Computed values

Pb2Si (space group P3m1) / SCAN / density of states within about 0.2 eV of the Fermi energy 0.181 states/eV per atom
cubic YbNi4Au (space group No. 216) / BEEF-vdW (remark: 4f moments left out) / density of states within about 0.2 eV of the Fermi energy 1.235 states/eV per atom / spin polarization near the Fermi level -25.27 % / maximum atom-resolved spin moment 0.379 μ_B
hexagonal YHfNi4Ga2 (space group No. 187) / AM05 / density of states within about 0.2 eV of the Fermi energy 0.650 states/eV per atom
hexagonal SrPt5 (space group No. 191) / GGA-PBEsol / density of states within about 0.2 eV of the Fermi energy 0.595 states/eV per atom
tetragonal ReNi8 (space group No. 139) / HSEsol / density of states within about 0.2 eV of the Fermi energy 0.557 states/eV per atom
hexagonal CaPtAl (space group No. 189) / LDA / density of states within about 0.2 eV of the Fermi energy 0.473 states/eV per atom
MoTi (space group Pm-3m) / r²SCAN / density of states within about 0.2 eV of the Fermi energy 1.728 states/eV per atom / ⟨vF⟩ 4.232 10⁵ m/s
FeB-type TiSi (space group No. 62), biaxially strained by -0.5% in the (001) plane / GGA-PBEsol / density of states within about 0.2 eV of the Fermi energy 0.300 states/eV per atom / elastic strain energy 0.789 meV per atom / mean biaxial stress (tension positive) -1.724 GPa
V5Ru (space group Cmmm), +0.75% biaxial strain in the (100) plane / SG4 / density of states within about 0.2 eV of the Fermi energy 0.996 states/eV per atom / elastic strain energy 1.250 meV per atom / mean biaxial stress (tension positive) 2.047 GPa
tetragonal Ca3Ag2Si (space group No. 123) / GGA-PBEsol / density of states within about 0.2 eV of the Fermi energy 0.485 states/eV per atom / Drude plasma energy ħω_p averaged over directions 5.392 eV / Drude plasma frequency for light polarized in the basal plane 5.914 eV / free-carrier plasma energy in the c direction 4.158 eV / (ρλ)_avg over directions 12.89 10⁻¹⁶ Ω m² / bulk resistivity × MFP, basal plane 10.38 10⁻¹⁶ Ω m²
CaCu2P2 (space group P-3m1) / SCAN+rVV10 / density of states within about 0.2 eV of the Fermi energy 0.620 states/eV per atom
tetragonal PdPtAgGa (space group No. 139), (001) plane strained biaxially by +2%, remaining dimensions unchanged / r²SCAN / density of states within about 0.2 eV of the Fermi energy 0.284 states/eV per atom / elastic strain energy 12.36 meV per atom / mean biaxial stress (tension positive) 6.038 GPa
rhombohedral BaPd2Si (space group No. 166), lattice parameters set to BaPd2Ga values / WC / density of states within about 0.2 eV of the Fermi energy 0.606 states/eV per atom / ⟨vF⟩ 5.497 10⁵ m/s
Al3InSe4 (space group Pm-3m) / WC (remark: doubtful) / density of states within about 0.2 eV of the Fermi energy 0.494 states/eV per atom
D019 Fe3Sn / r²SCAN+SOC / density of states within about 0.2 eV of the Fermi energy 0.531 states/eV per atom / maximum atom-resolved spin moment 2.751 μ_B / maximum absolute local orbital moment 0.059 μ_B [experiment: ordered moment = 2.27 μB (single crystal, for Fe, 2 K, SQUID saturation magnetisation per Fe)]
VRh (space group P4/mmm) / HSE / density of states within about 0.2 eV of the Fermi energy 0.810 states/eV per atom / ⟨vF⟩ 5.806 10⁵ m/s